First-principles data

Q: What does r²SCAN give for ordered La₂GeS₀.₅Se₀.₅ (space group Cmmm) (at 2 GPa)?
A: The length of lattice vector a is 8.612 Å, the length of lattice vector b is 12.15 Å, the lattice parameter c is 4.304 Å, the crystallographic density D_x is 5.989 g/cm³, the average distance from each atom to its closest neighbor is 3.023 Å and the shortest La nearest-neighbour distance is 3.009 Å.

Q: What does r²SCAN give for Fe4CoNi15 (space group P4/mmm) (at 3 GPa)?
A: The length of lattice vector a is 3.487 Å, the lattice parameter c is 17.54 Å, the crystallographic density D_x is 9.053 g/cm³, the average distance from each atom to its closest neighbor is 2.466 Å, the shortest Ni nearest-neighbour distance is 2.466 Å and the d_max from Ni to its first coordination shell is 2.476 Å.

Q: What does r²SCAN give for Si₃As₄ (space group P4̄3m)?
A: The length of lattice vector a is 5.327 Å, the crystallographic density D_x is 4.217 g/cm³, the average distance from each atom to its closest neighbor is 2.398 Å, the shortest As nearest-neighbour distance is 2.398 Å and the d_max from As to its first coordination shell is 2.398 Å.

Task: estimate the r²SCAN result for ordered Hf₀.₅Zr₀.₅V₃Ge₂ (space group Amm2) (-2.4% biaxial strain in the (001) plane).
Answer: length of lattice vector a 5.000 Å, length of lattice vector b 4.996 Å, lattice parameter c 14.31 Å, crystallographic density D_x 8.043 g/cm³, average distance from each atom to its closest neighbor 2.553 Å and shortest V nearest-neighbour distance 2.494 Å

Task: estimate the r²SCAN result for MnFe₅Pd₂ (space group Pmmm) (+1% biaxial strain in the (001) plane).
Answer: length of lattice vector a 4.176 Å, length of lattice vector b 4.232 Å, lattice parameter c 6.020 Å, crystallographic density D_x 8.539 g/cm³, average distance from each atom to its closest neighbor 2.555 Å and shortest Fe nearest-neighbour distance 2.525 Å

Task: estimate the r²SCAN+D3(BJ) result for C5H8NO3PS (space group P21/c).
Answer: length of lattice vector a 7.770 Å, length of lattice vector b 10.85 Å, lattice parameter c 9.038 Å, crystallographic density D_x 1.690 g/cm³, average distance from each atom to its closest neighbor 1.157 Å and cell angle beta (conventional cell) 95.12 deg

Q: What does r²SCAN give for Au5Cu3 (space group I4mm) (at 2 GPa)?
A: The length of lattice vector a is 3.995 Å, the lattice parameter c is 15.21 Å, the crystallographic density D_x is 16.08 g/cm³, the average distance from each atom to its closest neighbor is 2.664 Å, the shortest Cu nearest-neighbour distance is 2.583 Å and the d_max from Cu to its first coordination shell is 2.825 Å.

Task: estimate the r²SCAN result for rhombohedral lanthanum ferrite (+2% uniaxial strain along [11-20]) (remark: doubtful: the cells may differ in a second way, such as a distortion that only some of them made, so their differences needn't come from the stated change).
Answer: length of lattice vector a 5.567 Å, lattice parameter c 13.53 Å, shortest La nearest-neighbour distance 2.396 Å and d_max from La to its first coordination shell 3.073 Å

Task: estimate the r²SCAN+D3(BJ) result for ordered Sn₀.₅Ge₀.₅Bi₂Te₄ (space group Cm) (-1.5% uniaxial strain along [010]).
Answer: length of lattice vector a 28.76 Å, length of lattice vector b 4.295 Å, lattice parameter c 7.586 Å, crystallographic density D_x 7.293 g/cm³, average distance from each atom to its closest neighbor 3.016 Å and shortest Bi nearest-neighbour distance 3.035 Å

Q: What does r²SCAN give for Cr3Ir (space group Pm-3n) (at 10 GPa)?
A: The length of lattice vector a is 4.558 Å, the crystallographic density D_x is 12.21 g/cm³, the average distance from each atom to its closest neighbor is 2.346 Å, the shortest Ir nearest-neighbour distance is 2.548 Å, the d_max from Ir to its first coordination shell is 2.548 Å and the volumetric change is -3.019 %.
Experimentally, Cr3Ir (A15, Pm-3n) at ambient pressure has a = 4.678 Å.

Q: What does rev-vdW-DF2 give for ordered Mg₀.₅Zn₀.₅CuO₂ (space group Pmm2)?
A: The length of lattice vector a is 5.422 Å, the length of lattice vector b is 5.455 Å, the lattice parameter c is 2.981 Å, the crystallographic density D_x is 5.288 g/cm³ and the average distance from each atom to its closest neighbor is 1.981 Å.

Q: What does HSE06+D3 give for C₂₀H₁₄N₂ (space group P1̄) (at 2 GPa)?
A: The length of lattice vector a is 5.531 Å, the length of lattice vector b is 8.396 Å, the lattice parameter c is 12.85 Å, the crystallographic density D_x is 1.589 g/cm³, the average distance from each atom to its closest neighbor is 1.141 Å and the shortest C nearest-neighbour distance is 1.079 Å.
As measured, C20H14N2 (P-1) has a = 5.752, b = 8.88, c = 13.167 Å (single crystal, 296 K, single-crystal X-ray diffraction, on the paper's own axes).

Task: estimate the HSE06 result for SrTiV2O8 (space group P-3m1) (started as P-3m1).
Answer: length of lattice vector a 5.489 Å, lattice parameter c 6.730 Å, crystallographic density D_x 3.455 g/cm³, average distance from each atom to its closest neighbor 1.786 Å and shortest interatomic distance involving V 1.626 Å

Task: estimate the r²SCAN result for Ca₂LuSbO₆ (space group C2/m).
Answer: length of lattice vector a 9.748 Å, length of lattice vector b 5.724 Å, lattice parameter c 5.676 Å, crystallographic density D_x 6.022 g/cm³, average distance from each atom to its closest neighbor 2.075 Å and cell angle beta (conventional cell) 124.6 deg

Q: What does r²SCAN+D3(BJ) give for C₁₃H₁₆Ru (space group P1̄) (at 2 GPa)?
A: The length of lattice vector a is 7.340 Å, the length of lattice vector b is 7.935 Å, the lattice parameter c is 8.178 Å, the crystallographic density D_x is 2.029 g/cm³, the average distance from each atom to its closest neighbor is 1.130 Å and the shortest Ru nearest-neighbour distance is 2.110 Å.
As measured, C13H16Ru (P-1) has a = 7.669, b = 8.274, c = 8.549 Å (single crystal, 100 K, single-crystal X-ray diffraction, on the paper's own axes).

Q: What does r²SCAN give for monoclinic niobium ditelluride (space group C2/m) (+0.75% uniaxial strain along [010])?
A: The length of lattice vector a is 15.00 Å, the length of lattice vector b is 3.721 Å, the lattice parameter c is 9.606 Å, the crystallographic density D_x is 6.963 g/cm³, the average distance from each atom to its closest neighbor is 2.751 Å and the shortest Nb nearest-neighbour distance is 2.675 Å.
In experiments on NbTe2 (C2/m), a = 19.321, b = 3.634, c = 9.308 Å (295 K, powder XRD, on the paper's own axes). In experiments on unstrained NbTe2 (C2/m), the density is 7.6 g/cm³.

Q: What does rVV10 give for C₂₀H₁₆Br₄FeS₈Se₈ (space group P1̄)?
A: The length of lattice vector a is 6.629 Å, the length of lattice vector b is 8.118 Å, the lattice parameter c is 33.23 Å, the crystallographic density D_x is 2.833 g/cm³, the average distance from each atom to its closest neighbor is 1.474 Å and the shortest H nearest-neighbour distance is 1.091 Å.

Task: estimate the r²SCAN result for TiRuAl (space group Amm2) (-1.5% uniaxial strain along [001]).
Answer: length of lattice vector a 8.039 Å, length of lattice vector b 5.247 Å, lattice parameter c 8.686 Å, crystallographic density D_x 6.379 g/cm³, average distance from each atom to its closest neighbor 2.577 Å and shortest Ti nearest-neighbour distance 2.705 Å

Task: estimate the r²SCAN result for Fe3Co3Ni (space group I4mm) (-2.4% biaxial strain in the (110) plane).
Answer: length of lattice vector a 2.505 Å, lattice parameter c 24.89 Å, crystallographic density D_x 8.585 g/cm³, average distance from each atom to its closest neighbor 2.438 Å, shortest Fe nearest-neighbour distance 2.447 Å and d_max from Fe to its first coordination shell 2.642 Å

Task: estimate the r²SCAN result for Pb3S2Te (space group P-3m1).
Answer: length of lattice vector a 4.357 Å, lattice parameter c 21.32 Å, crystallographic density D_x 7.708 g/cm³ and average distance from each atom to its closest neighbor 3.062 Å

Q: What does r²SCAN give for W₂MoSiC₄ (space group P3m1)?
A: The length of lattice vector a is 3.117 Å, the lattice parameter c is 22.98 Å, the crystallographic density D_x is 9.271 g/cm³, the average distance from each atom to its closest neighbor is 1.965 Å, the shortest Si nearest-neighbour distance is 1.886 Å and the d_max from Si to its first coordination shell is 1.937 Å.

Q: What does r²SCAN give for PtRhCo₈ (space group P4/m)?
A: The length of lattice vector a is 5.736 Å, the lattice parameter c is 3.579 Å, the crystallographic density D_x is 10.85 g/cm³, the average distance from each atom to its closest neighbor is 2.497 Å, the shortest Rh nearest-neighbour distance is 2.549 Å and the d_max from Rh to its first coordination shell is 2.558 Å.

Task: estimate the HSE06 result for ordered Cs₁.₅Rb₁.₅Bi (space group P3m1) (+1.6% biaxial strain in the (0001) plane).
Answer: length of lattice vector a 6.661 Å, lattice parameter c 11.89 Å, crystallographic density D_x 3.899 g/cm³, average distance from each atom to its closest neighbor 3.894 Å, shortest Cs nearest-neighbour distance 3.923 Å and d_max from Cs to its first coordination shell 4.362 Å

Task: estimate the r²SCAN result for RuIrO4 (space group Cmmm) (+1% uniaxial strain along [010]).
Answer: length of lattice vector a 6.413 Å, length of lattice vector b 6.359 Å, lattice parameter c 3.137 Å, crystallographic density D_x 9.275 g/cm³, average distance from each atom to its closest neighbor 1.960 Å and shortest Ru nearest-neighbour distance 1.955 Å

Q: What does PBEsol give for NiRh₇Pd₂ (space group C2) (-0.8% biaxial strain in the (001) plane)?
A: The length of lattice vector a is 4.579 Å, the length of lattice vector b is 13.26 Å, the lattice parameter c is 4.633 Å, the crystallographic density D_x is 12.39 g/cm³, the average distance from each atom to its closest neighbor is 2.600 Å and the shortest Ni nearest-neighbour distance is 2.587 Å.

Q: What does HSE06 give for Ca₂TeF₂ (space group P3̄m1) (-1.5% biaxial strain in the (11-20) plane)?
A: The length of lattice vector a is 4.146 Å, the lattice parameter c is 6.874 Å, the crystallographic density D_x is 3.928 g/cm³, the average distance from each atom to its closest neighbor is 2.419 Å, the shortest F nearest-neighbour distance is 2.253 Å and the d_max from F to its first coordination shell is 2.558 Å.

Q: What does r²SCAN give for ordered FeSi₀.₂₅Ge₀.₇₅ (space group Im3̄m)?
A: The length of lattice vector a is 5.654 Å, the crystallographic density D_x is 8.623 g/cm³ and the average distance from each atom to its closest neighbor is 2.448 Å.

Task: estimate the HSE06+D3 result for C20H16Br2 (space group P-1) (at 6 GPa).
Answer: length of lattice vector a 3.772 Å, length of lattice vector b 7.082 Å, lattice parameter c 12.00 Å, crystallographic density D_x 2.204 g/cm³, average distance from each atom to its closest neighbor 1.174 Å and shortest H nearest-neighbour distance 1.076 Å

Task: estimate the r²SCAN result for Ba₂PbSi₂O₇ (space group I4/mmm) (at 10 GPa).
Answer: length of lattice vector a 3.740 Å, lattice parameter c 19.92 Å, crystallographic density D_x 7.747 g/cm³, average distance from each atom to its closest neighbor 2.012 Å and average Si-site bond length (6 nearest neighbors) 1.836 Å

Q: What does r²SCAN give for AgCu3 (space group C2/m)?
A: The length of lattice vector a is 8.703 Å, the length of lattice vector b is 2.674 Å, the lattice parameter c is 4.568 Å, the crystallographic density D_x is 9.514 g/cm³, the average distance from each atom to its closest neighbor is 2.572 Å and the cell angle beta (conventional cell) is 101.4 deg.

Task: estimate the PBEsol result for Cs₄HClBr₂ (space group P2/m).
Answer: length of lattice vector a 8.483 Å, length of lattice vector b 4.900 Å, lattice parameter c 8.522 Å, crystallographic density D_x 3.615 g/cm³, average distance from each atom to its closest neighbor 3.400 Å and cell angle beta (conventional cell) 109.3 deg

Q: What does r²SCAN+rVV10 give for Ge₃Bi₂Te₆ (space group R3m) (-0.75% uniaxial strain along [11-20])?
A: The length of lattice vector a is 4.241 Å, the lattice parameter c is 64.86 Å, the crystallographic density D_x is 6.948 g/cm³, the average distance from each atom to its closest neighbor is 2.930 Å, the shortest Bi nearest-neighbour distance is 3.037 Å and the d_max from Bi to its first coordination shell is 3.250 Å.
Experimentally, unstrained Ge3Bi2Te6 (R3m) has a density of 7.15 g/cm³ (directly measured density). Experimentally, unstrained Ge3Bi2Te6 (R3m) has a = 4.21, c = 61 Å (diffraction).